Calculated properties

compound	space group	case	method	remark	cell volume per atom [Å³/atom]	measured
Na2Li2SeTe	P4mm	-	PET-OMat-S (machine-learned potential)	-	24	-
indium niobium oxide (InNbO4)	F-43m	-	HSE	-	29	InNbO4 (P2/c): volume = 11.96 Å³/atom (diffraction)
GaInBP3	P3m1	+1% isotropic strain within the (0001) plane	HSE	-	19	-
chromium germanide (Cr3Ge)	Pm-3n	-1% isotropic strain within the (001) plane	r²SCAN	-	12	-
Ni-Au-Sn compound NiAuSn4	P4/mmm	-	HISS	-	22	-
Fe-Mn-Pt-Ni compound FeMn3PtNi4	Imm2	-	GGA-PBEsol	not the ground state	12	-
V4B2SnGe	P-6m2	-	GGA-PBEsol	-	13	-
Ba-Mn-Bi compound BaMn2Bi2	I4/mmm	at p = 0.5 GPa	SevenNet-0 (machine-learned potential)	doubtful: it relaxed to a cell whose proportions differ from the given one's by over 8%	28	-
La2YO3	C2/m	-	r²SCAN	-	16	-
Ca-Pd-Au-Ag compound CaPdAuAg	I-4m2	-	r2SCAN+SOC	-	19	-
ordered Sr0.5Ca0.5F2	P4/mmm	1/1 superlattice	GGA-PBEsol	-	15	-
Mo2Si3C5	R3m	+2% isotropic strain within the (0001) plane	PET-OMat-S (machine-learned potential)	-	12	-
cesium silver bromide (CsAgBr2)	R-3m	-	r2SCAN+rVV10+SOC	-	33	CsAgBr2 (Cmcm): volume = 33.86 Å³/atom (diffraction)
Mg-Ni-Ag compound MgNi3Ag2	P-3m1	-	MS0	-	13	-
indium gallium aluminum phosphide (In2GaAlP4)	Cm	-	GGA-PBEsol	-	23	-
CdHg2Te3	Cmc21	-	optB86b-vdW+U	-	36	-
potassium lanthanum oxide (KLaO2)	R3m	-	PET-OMat-S (machine-learned potential)	-	19	KLaO2 (R-3m): volume = 18.49 Å³/atom (diffraction)
sodium gallium bromide (Na4GaBr5)	I4/m	-	GGA-PBEsol	-	27	-
AlB2-type CaSi2	-	at p = 10 GPa	mBEEF	-	18	CaSi2 (P-3m1) at ambient pressure: volume = 22.25 Å³/atom (diffraction)
VBaPO6	P312	-	r²SCAN	-	13	VBaPO6 (P21/c): volume = 13.70 Å³/atom (diffraction)
AuAsTe4	C2/m	at p = 1.5 GPa	HSE	-	26	-
ordered Mg0.4Zn0.6O	I4/mmm	-	MACE-MPA-0 (machine-learned potential)	-	10	-
Ti2PdNiZn2In2	P-4m2	-	r²SCAN	-	16	-
manganese cobalt phosphide (MnCo5P)	P4/mmm	-	GGA-PBEsol	-	11	-
sodium mercury aluminum sulfide (NaHg2AlS4)	I-42m	-	SOGGA11-X	-	25	-
Ba-Zn-Al compound BaZnAl3	I4mm	-	r2SCAN+SOC	-	23	-
titanium telluride (Ti5Te)	Cmmm	at p = 8 GPa	PET-OMAD-S (machine-learned potential)	-	16	-
Ni2PtFe	P4/mmm	-	GGA-PBEsol	-	12	-
CdCN2	R-3m	-	r²SCAN	-	13	volume = 13.10 Å³/atom (diffraction)
thortveitite-type In2Si2O7	-	uniaxial strain ε = -1% along [001]	SOGGA	-	12	unstrained In2Si2O7 (C2/m): volume = 11.89 Å³/atom (300 K, diffraction)
Pb4SSe2Te	P4/mmm	-	AM05	-	29	-
GeSi5	Cmc2_1	-	DFT-LDA	-	22	-